## SiSe [Pnma]
r²SCAN+rVV10 results
density: 4.03 g/cc
decomposition energy (negative if stable): 405 meV per atom
cohesive energy: 3.73 eV/atom

## α-F4Mn
r²SCAN+U results
V/N: 12.1 A^3/atom

## antifluorite K2O [Fm-3m, cubic]
r2SCAN results
V/N: 21.5 A^3/atom
expt.: volume 22.22 Å³/atom (diffraction)

## Sr2Rh5B4 [Fmmm]
r2SCAN results
density: 7.76 g/cc
decomposition energy (negative if stable): 1 meV per atom
cohesive energy: 5.69 eV/atom
density of states at the Fermi level: 0.41 per eV per atom

## MnPt4 [Cmmm, orthorhombic]
r2SCAN results
maximum local magnetic moment: 4.09 μ_B
saturation magnetization: 0.77 T
magnitude of the spin polarization at the Fermi level: 23 %
energy by which FM order is favored over the best competing order: 11 meV per magnetic atom

## Li2SiSrTe4 [I-42m, tetragonal]
r2SCAN results
magnetic moment per atom: 0.00 Bohr magnetons per atom

## C2CaO6Sr [Pmc21, orthorhombic]
r²SCAN+rVV10 results
shear modulus of elasticity: 30 GPa
Young's modulus E: 80 GPa

## Ge3La2Rh (11-21) [P6/mmm, hexagonal]
r2SCAN results
γ_surf: 1.11 J m-2

## Cs6F16Ni5 [Cmce, orthorhombic]
r²SCAN+U results
shear modulus of elasticity: 16 GPa
Young's modulus E: 41 GPa

## CsKTe3 [Cmc21], (001) surface, another cut
r2SCAN results
γ_surf: 0.24 J m-2

## Ru2ScSi2 [I4/mmm, tetragonal]
r2SCAN results
ΔHf: -0.85 eV/atom

## Mg4O5V [C2/m, monoclinic], bands: r2scan, kelvin: 600
r²SCAN+DMFT on the frontier bands at 600 K results
single-axis instantaneous local moment (frontier-band DMFT): 2.99 μ_B